Calculated properties

We ran hybrid DFT (HSE06) on a (11-20) film of PtPdNi2 (about 8 Å thick, with Zn for the outermost Pd) and found that its net magnetic moment μ is 0.62 μB per atom.
When a Hf-on-Ti substitution (Hf(Ti)) in Ti2Ni3Si4 (P2_1/c) (substituted fraction x = 1/8) is calculated with DFT (r2SCAN), the cell length a is 7.151 Å, the unit-cell parameter b is 6.678 Å, the c-axis lattice parameter is 5.045 Å, the average distance from the dopant site to its 18 nearest neighbors is 2.923 Å and the relative change in volume per atom is 0.905 %.
When Se substituting for Cl in YbH2O2Cl (P21/m) (1 in 4) is calculated with DFT (r2SCAN) (remark: doubtful), the substitutional energy is 1.97 eV.
We ran optB88-vdW on Hg2GeTe4 (C2) and found that its calculated band gap E_g is 0.00 eV. Measurements on Hg2GeTe4 (I-4) find a band gap of 0.4 eV (polycrystal, Goldsmid-Sharp estimate from the measured Seebeck maximum).